We ran r2SCAN meta-GGA on NbNa₂KO₄ (space group I4̄2m) and found that its volume per atom is 16 Å³/atom.
When FeCoCs₂S₄ (space group Imm2) is calculated with r²SCAN+rVV10, the net magnetic moment μ is 0.1 μB per atom.
When KAlH4 (space group P42/nmc) is calculated with HSE06 hybrid DFT, the volume per atom is 17 Å³/atom. When KAlH4 (I41/a) is measured, the volume is 15.62 Å³/atom (diffraction).
When perovskite BaZrS3 (space group Pnma) is calculated with r²SCAN+rVV10, the G is 37 GPa and the elastic modulus is 95 GPa. Experimentally, it has a Young's modulus of 84.2 GPa (single crystal, nanoindentation).
When magnesium metasilicate perovskite is calculated with diffusion Monte Carlo on cohesion (with LDA's fixed nodes, against r²SCAN), the change in cohesive energy on going from DFT to diffusion QMC is -0.01 eV per atom.
We ran r²SCAN+U on V₂BeO₆ (space group I4/mmm) and found that its volume per atom is 23 Å³/atom.
When FeCuLa₂O₆ (space group P2₁/c) is calculated with r²SCAN+U, the net magnetic moment μ is 0.0 μB per atom.
When InRu₂Pa₂ (space group P4/mbm) is calculated with r2SCAN meta-GGA, the volume per atom is 21 Å³/atom.
When K2MnF6 (space group Fm-3m) is calculated with DFT (PBE), the ΔHf is -2.7 eV per atom.
We ran r2SCAN meta-GGA on ScCmO₃ (space group Pnma) and found that its volume per atom is 13 Å³/atom.
We ran r²SCAN+rVV10 on Lu₂RbF₇ (space group Pmmn) (gap: HSE06, wavelength: 589, thickness: 500) and found that its theoretical EP at the smallest direct gap is 0.84 eV.
When Be₄MnV (space group F4̄3m) is calculated with DFT (PBE), the highest magnetic moment on any atom is 1.13 μ_B, the μ0M is 0.00 T and the magnitude of the spin polarisation of the Fermi-level density of states is 82 %.
We ran r²SCAN+rVV10 on RbHSe·H₂O (space group Cmc2₁) and found that its net magnetic moment μ is 0.0 μB per atom.
We ran r²SCAN+U on TiCoLa₂O₆ (space group P2₁/c) and found that its theoretical bandgap is 2.9 eV.
We ran r²SCAN+U on Mn₃Ag₂O₈ (space group R3m) and found that its volume per atom is 12 Å³/atom.
We ran r²SCAN+rVV10 on ZrSrSe₂S (space group Pnma) and found that its volume per atom is 25 Å³/atom.
We ran HSE06 hybrid DFT on PdTl₂Br₄ (space group P4/mmm) and found that its theoretical Eg (direct) is 2.04 eV.
When TaCs₃Te₄ (space group P4̄2₁c) is calculated with DFT (PBE), the volume per atom is 51 Å³/atom.
We ran r²SCAN+U on Co₃La₄O₁₀ (space group I4/mmm) and found that its magnitude of the spin polarisation of the Fermi-level density of states is 100 %.
We ran HSE06 hybrid DFT on CsFe2O4 (space group P1) and found that its highest magnetic moment on any atom is 3.61 μ_B, its μ0M is 0.00 T and its energy of the lowest non-ferromagnetic order relative to the ferromagnetic state is -210 meV per magnetic atom.
When A-site-ordered perovskite Sn₄Cu₃SrO₁₂ is calculated with r2SCAN meta-GGA, the highest magnetic moment on any atom is 0.68 μ_B, the μ0M is 0.15 T and the energy of the lowest non-ferromagnetic order relative to the ferromagnetic state is 1 meV per magnetic atom.
We ran r²SCAN+rVV10 on ordered Sr₀.₅Ca₀.₅Se (space group R3̄m) and found that its theoretical bandgap is 2.5 eV.
When MnTi5Sb2O16 (space group Pmmm) is calculated with r²SCAN+U, the volume per atom is 11 Å³/atom.
We ran r2SCAN meta-GGA on SnTi₄B₂Te (space group P6̄m2) (ISPIN = 1) and found that its ΔHf is -0.6 eV per atom.